formula  symmetry  system  method  result  observed
WIr2Si2  P-3m1, trigonal  -  r²SCAN+rVV10  density of states within about 0.2 eV of the Fermi level 0.616 states/eV per atom  -
FeAu3  Pmmn, orthorhombic  cell parameters taken from TaAu3  r²SCAN-L  density of states within about 0.2 eV of the Fermi level 0.576 states/eV per atom; spin polarisation near the Fermi level -51.86 %; largest spin moment on one atom 3.180 μB  unstrained FeAu3 (alloy, Fm-3m): ordered moment = 3 μB (for Fe, SQUID magnetometry)